According to DFT-HSE06, Cs2La2TeSe3 [No. 156] has a unit cell dimension a of 4.536 Å, a length of lattice vector c of 17.01 Å, a density of 4.977 g/cm³, an average nearest-neighbour interatomic distance of 3.224 Å, a distance from tellurium to the closest atom in its first coordination shell of 3.219 Å and a maximum first-shell bond length around tellurium of 3.219 Å.

When S (rhombic α, Fddd) at ambient pressure is measured, the density is 2.07 g/cm³ (293 K). At the r²SCAN+D3(BJ) level, elemental sulfur (S) [No. 2] (under 1.5 GPa pressure) shows a unit cell dimension a of 5.228 Å, a unit-cell parameter b of 9.424 Å, a length of lattice vector c of 14.01 Å, a density of 2.249 g/cm³, an average nearest-neighbour interatomic distance of 2.042 Å and a distance from sulfur to the closest atom in its first coordination shell of 2.039 Å.

According to rVV10, TiCr2S6 [No. 12] (-0.75% uniaxial strain parallel to [010]) has a unit cell dimension a of 12.49 Å, a unit-cell parameter b of 3.372 Å, a length of lattice vector c of 8.071 Å, a density of 3.495 g/cm³, an average nearest-neighbour interatomic distance of 2.370 Å and a distance from sulfur to the closest atom in its first coordination shell of 2.358 Å.

At the DFT-r2SCAN level, Zr4NiPtGe2Si2 [No. 8] shows a unit cell dimension a of 10.20 Å, a unit-cell parameter b of 3.926 Å, a length of lattice vector c of 9.618 Å, a density of 8.032 g/cm³, an average nearest-neighbour interatomic distance of 2.544 Å and a β angle of the conventional unit cell of 118.2 degrees.

According to DFT-r2SCAN, CoGaAl2 [Cmcm] (-1% biaxial strain in the (010) plane) has a unit cell dimension a of 2.999 Å, a unit-cell parameter b of 9.239 Å, a length of lattice vector c of 7.869 Å, a density of 5.564 g/cm³, an average nearest-neighbour interatomic distance of 2.432 Å and a distance from aluminum to the closest atom in its first coordination shell of 2.414 Å.

Experiment gives unstrained CaMn2Sb2 (P-3m1) a = 4.536, c = 7.493 Å (single crystal, single-crystal XRD). According to DFT-PBEsol, CaMn2Sb2 [P-3m1] (+1% biaxial strain in the (0001) plane) (remark: not the ground state) has a unit cell dimension a of 4.216 Å, a length of lattice vector c of 7.518 Å, a density of 5.646 g/cm³, an average nearest-neighbour interatomic distance of 2.698 Å, a distance from calcium to the closest atom in its first coordination shell of 3.139 Å and a maximum first-shell bond length around calcium of 3.139 Å.

At the DFT-HSE06 level, SrMg2As2O8 [No. 148] shows a unit cell dimension a of 4.984 Å, a length of lattice vector c of 22.49 Å, a density of 4.263 g/cm³ and an average nearest-neighbour interatomic distance of 1.837 Å.

At the DFT-r2SCAN level, Co3Pt2Cu [No. 12] (-1.5% (001) biaxial strain) shows a unit cell dimension a of 8.332 Å, a unit-cell parameter b of 2.631 Å, a length of lattice vector c of 7.443 Å, a density of 13.94 g/cm³, an average nearest-neighbour interatomic distance of 2.500 Å and a distance from platinum to the closest atom in its first coordination shell of 2.589 Å.

At the HSE06+D3 level, ordered PtS1.6Se0.4 [No. 164] (under 0.5 GPa pressure) shows a unit cell dimension a of 3.565 Å, a length of lattice vector c of 25.43 Å, a density of 8.244 g/cm³, an average nearest-neighbour interatomic distance of 2.394 Å, a distance from platinum to the closest atom in its first coordination shell of 2.376 Å and a maximum first-shell bond length around platinum of 2.467 Å.

According to r²SCAN+D3(BJ), IBrCl2 [No. 2] has a unit cell dimension a of 5.460 Å, a unit-cell parameter b of 5.779 Å, a length of lattice vector c of 8.599 Å, a density of 3.615 g/cm³ and an average nearest-neighbour interatomic distance of 2.502 Å.

At the r²SCAN+D3(BJ) level, HfTaSnTe6 [P3m1] shows a unit cell dimension a of 3.931 Å, a length of lattice vector c of 20.32 Å, a density of 7.598 g/cm³, an average nearest-neighbour interatomic distance of 2.870 Å, a distance from tellurium to the closest atom in its first coordination shell of 2.835 Å and a maximum first-shell bond length around tellurium of 2.907 Å.

At the rev-vdW-DF2 level, ReWSe4 [P-3m1] shows a unit cell dimension a of 3.300 Å, a length of lattice vector c of 25.89 Å, a density of 9.332 g/cm³, an average nearest-neighbour interatomic distance of 2.538 Å, a distance from selenium to the closest atom in its first coordination shell of 2.519 Å and a maximum first-shell bond length around selenium of 2.551 Å.

According to DFT-r2SCAN, Ru3ZnSi2 [No. 123] (under 12 GPa pressure) has a unit cell dimension a of 2.878 Å, a length of lattice vector c of 8.821 Å, a density of 9.654 g/cm³, an average nearest-neighbour interatomic distance of 2.466 Å, a distance from zinc to the closest atom in its first coordination shell of 2.596 Å and a maximum first-shell bond length around zinc of 2.922 Å.

According to DFT-r2SCAN, Sn2Si4C3Ge3 [No. 25] (-2% (010) biaxial strain) has a unit cell dimension a of 3.578 Å, a unit-cell parameter b of 11.21 Å, a length of lattice vector c of 5.015 Å, a density of 4.983 g/cm³, an average nearest-neighbour interatomic distance of 2.105 Å and a distance from tin to the closest atom in its first coordination shell of 2.219 Å.

At the r²SCAN+rVV10 level, Pb4Cd2O4BrCl3 [No. 1] (+1.5% (010) biaxial strain) shows a unit cell dimension a of 6.539 Å, a unit-cell parameter b of 6.954 Å, a length of lattice vector c of 7.760 Å, a density of 6.987 g/cm³, an average nearest-neighbour interatomic distance of 2.375 Å and a distance from oxygen to the closest atom in its first coordination shell of 2.168 Å.

According to DFT-PBEsol, ordered BaSi1.5Ge0.5 [No. 44] has a unit cell dimension a of 4.129 Å, a unit-cell parameter b of 9.816 Å, a length of lattice vector c of 7.445 Å, a density of 4.749 g/cm³ and an average nearest-neighbour interatomic distance of 2.738 Å.

According to DFT-r2SCAN, La3Pd4Cu4 [No. 71] (+1% uniaxial strain parallel to [100]) has a unit cell dimension a of 4.290 Å, a unit-cell parameter b of 7.010 Å, a length of lattice vector c of 14.29 Å, a density of 8.477 g/cm³, an average nearest-neighbour interatomic distance of 2.703 Å and a distance from lanthanum to the closest atom in its first coordination shell of 3.023 Å.

According to DFT-r2SCAN, MgAg2Sn [P4/mmm] has a unit cell dimension a of 4.298 Å, a length of lattice vector c of 4.206 Å, a density of 7.668 g/cm³ and an average nearest-neighbour interatomic distance of 3.007 Å.

According to DFT-r2SCAN, NaGeP [R3m] has a unit cell dimension a of 3.636 Å, a length of lattice vector c of 17.01 Å, a density of 3.238 g/cm³ and an average nearest-neighbour interatomic distance of 2.603 Å.

According to DFT-r2SCAN, Fe2ZnAl [I4/mmm] (no spin) has a unit cell dimension a of 3.559 Å, a length of lattice vector c of 14.96 Å, a density of 7.149 g/cm³ and an average nearest-neighbour interatomic distance of 2.469 Å.

In experiments on LuBr3 (R-3), the density is 5.17 g/cm³ (given as specific gravity). At the r²SCAN+D3(BJ) level, lutetium tribromide (LuBr3) [No. 176] shows a unit cell dimension a of 8.959 Å, a length of lattice vector c of 3.701 Å, a density of 5.353 g/cm³ and an average nearest-neighbour interatomic distance of 2.779 Å.

According to r²SCAN+D3(BJ), CdGeTeO6 [No. 162] (-0.5% (0001) biaxial strain) has a unit cell dimension a of 5.137 Å, a length of lattice vector c of 9.698 Å, a density of 6.124 g/cm³, an average nearest-neighbour interatomic distance of 1.948 Å, a distance from germanium to the closest atom in its first coordination shell of 1.907 Å and a maximum first-shell bond length around germanium of 1.907 Å.

At the r²SCAN+D3(BJ) level, C6H2B2Cl2Se4 [P-1] (-2% biaxial strain in the (001) plane) shows a unit cell dimension a of 4.021 Å, a unit-cell parameter b of 7.160 Å, a length of lattice vector c of 10.64 Å, a density of 2.666 g/cm³, an average nearest-neighbour interatomic distance of 1.528 Å and a distance from selenium to the closest atom in its first coordination shell of 1.895 Å.

According to DFT-r2SCAN, W6Ni7 [No. 166] has a unit cell dimension a of 4.724 Å, a length of lattice vector c of 25.68 Å, a density of 15.20 g/cm³, an average nearest-neighbour interatomic distance of 2.468 Å, a distance from nickel to the closest atom in its first coordination shell of 2.349 Å and a maximum first-shell bond length around nickel of 2.860 Å.

Measurements on unstrained BiVO4 (I41/amd) find a = 7.307, c = 6.466 Å. Measurements on unstrained BiVO4 (dreyerite, I41/amd) find a density of 6.25 g/cm³ (X-ray). According to DFT-r2SCAN, tetragonal zircon BiVO4 [I41/amd] (-1.2% biaxial strain in the (001) plane) has a unit cell dimension a of 7.222 Å, a length of lattice vector c of 6.505 Å, a density of 6.341 g/cm³, an average nearest-neighbour interatomic distance of 1.822 Å, a distance from bismuth to the closest atom in its first coordination shell of 2.353 Å and a maximum first-shell bond length around bismuth of 2.526 Å.

According to r²SCAN+D3(BJ), NbNO2F6 [No. 12] (under 1 GPa pressure) (remark: doubtful) has a unit cell dimension a of 8.725 Å, a unit-cell parameter b of 5.882 Å, a length of lattice vector c of 4.910 Å, an average nearest-neighbour interatomic distance of 1.671 Å, a maximum first-shell bond length around fluorine of 1.909 Å and a ΔV/V of -4.551 %.

At the r²SCAN+D3(BJ) level, C4F12O5Sb2 [No. 15] (under 4 GPa pressure) shows a unit cell dimension a of 11.90 Å, a unit-cell parameter b of 12.96 Å, a length of lattice vector c of 8.280 Å, a density of 3.763 g/cm³, an average nearest-neighbour interatomic distance of 1.517 Å and a distance from carbon to the closest atom in its first coordination shell of 1.252 Å.

According to DFT-r2SCAN, InGa2B2Sb5 [R3m] has a unit cell dimension a of 4.141 Å, a length of lattice vector c of 51.84 Å, a density of 5.725 g/cm³ and an average nearest-neighbour interatomic distance of 2.460 Å.

According to r²SCAN+rVV10, BiAs2SbSe2Te4 [No. 6] has a unit cell dimension a of 7.251 Å, a unit-cell parameter b of 4.103 Å, a length of lattice vector c of 19.95 Å, a density of 6.478 g/cm³, an average nearest-neighbour interatomic distance of 2.787 Å and a β angle of the conventional unit cell of 97.19 degrees.

At the DFT-PBEsol level, Fe4PtNi [No. 191] (+2% (0001) biaxial strain) shows a unit cell dimension a of 4.090 Å, a length of lattice vector c of 4.892 Å, a density of 11.18 g/cm³, an average nearest-neighbour interatomic distance of 2.390 Å, a distance from platinum to the closest atom in its first coordination shell of 2.446 Å and a maximum first-shell bond length around platinum of 2.672 Å.

At the DFT-PBEsol level, Ni3AgCu4In4 [No. 156] shows a unit cell dimension a of 4.290 Å, a length of lattice vector c of 11.02 Å, a density of 9.431 g/cm³ and an average nearest-neighbour interatomic distance of 2.586 Å.

When GaSeBr7 (Pc) is measured, c = 14.316 Å (single crystal, 208 K, single-crystal X-ray diffraction, on the paper's own axes). According to r²SCAN+D3(BJ), GaSeBr7 [No. 7] (+1% uniaxial strain parallel to [100]) has a unit cell dimension a of 6.618 Å, a unit-cell parameter b of 6.485 Å, a length of lattice vector c of 14.51 Å, a density of 3.854 g/cm³, an average nearest-neighbour interatomic distance of 2.339 Å and a distance from bromine to the closest atom in its first coordination shell of 2.327 Å.